{"formula": "Cu2HfNb", "sg": "R3m", "xc": "r2SCAN", "mass density [g/cc]": 10.69, "signed distance to the hull of all other phases (positive above) [meV/atom]": 61, "energy of cohesion [eV/atom]": 5.22, "total DOS at the Fermi energy [per eV per atom]": 0.83}
{"formula": "SrNbVO6", "sg": "P21212", "xc": "r2SCAN", "theoretical smallest valence-to-conduction band separation at the same k-point [eV]": 3.38}
{"formula": "K3SbTe4", "sg": "I-43m", "xc": "r2SCAN+rVV10", "incompressibility [GPa]": 15}
{"formula": "BaZn3", "sg": "R-3m", "case": "spin polarisation off", "xc": "r2SCAN", "average volume per atom [Å³ per atom]": 24}
{"formula": "AlNi4PSe4", "sg": "P-3m1", "xc": "r2SCAN+rVV10", "average volume per atom [Å³ per atom]": 17}
{"formula": "MoSe", "sg": "P2_1/m", "xc": "r2SCAN+rVV10", "average volume per atom [Å³ per atom]": 19}
{"formula": "O4TcTi", "sg": "I4_1md", "xc": "HSE06", "heat of formation [eV/atom]": -2.4}
{"formula": "SSc2Te2", "sg": "C2/m", "xc": "r2SCAN+rVV10", "average volume per atom [Å³ per atom]": 26}
{"formula": "Br2CsMn2Sb", "sg": "P-42m", "xc": "r2SCAN", "remark": "the magnetic order is undecided", "magnetic moment per atom [μ_B/atom]": 0.0}
{"formula": "Ni3Pd2Cu", "sg": "P4/mmm", "xc": "r2SCAN", "remark": "the magnetic order is undecided", "max. atomic moment [Bohr magnetons]": 0.84, "magnetization [T]": 0.40, "absolute DOS spin polarization at EF [%]": 64, "lowest energy among non-FM spin configurations, referenced to FM [meV per magnetic atom]": 1}
{"formula": "LiBa4GaSb4", "sg": "I222", "xc": "r2SCAN+rVV10", "average volume per atom [Å³ per atom]": 36}
{"formula": "delta-titanium nitride", "xc": "r2SCAN", "average volume per atom [Å³ per atom]": 9, "lab value": "volume 9.51 Å³/atom (diffraction)"}
{"formula": "GeNbO", "sg": "C2", "xc": "r2SCAN", "average volume per atom [Å³ per atom]": 14}
{"formula": "BeGa2Te2", "sg": "I4_1/amd", "xc": "r2SCAN+rVV10", "heat of formation [eV/atom]": -0.3}
{"formula": "FePt6Tm", "sg": "P4/mmm", "xc": "r2SCAN", "shear modulus [GPa]": 86, "tensile modulus [GPa]": 229}
{"formula": "Ca3Sn", "sg": "Pnma", "xc": "r2SCAN", "average volume per atom [Å³ per atom]": 32}